First-principles data

We ran r2SCAN on CdZn6S7 (R3m) and found that its cell volume per atom is 20.3 A^3/atom.

We ran TM on FeCo2PdN (P4/mmm) and found that its cell volume per atom is 10.9 A^3/atom.

We ran optB86b-vdW on PbGeAs2 (I-42d) and found that its cell volume per atom is 26.1 A^3/atom.

We ran PET-MAD-S 1.6 (machine-learned potential) on alpha-Ti and found that its cell volume per atom is 17.4 A^3/atom. In experiments on Ti (P63/mmc), the volume is 17.64 Å³/atom (diffraction).